First-principles data

PBEsol gives Föppl-structure LiO (-1.5% biaxial strain in the (0001) plane) (remark: without LO-TO splitting) a maximum zone-center phonon frequency (no LO-TO splitting) of 830 cm⁻¹. In the lab, unstrained LiO (P63/mmc) shows a highest zone-centre phonon of 790 cm⁻¹ (powder, Raman). PBE gives WMoO4 (Cmmm) (-0.75% uniaxial strain along [010]) (remark: without LO-TO splitting) a maximum zone-center phonon frequency (no LO-TO splitting) of 700 cm⁻¹.